tetragonal Ba2CuTeO6: calculated and measured properties

Volume: calculated: GGA-PBE 14.21 Å³/atom | measured: 13.50 Å³/atom (diffraction)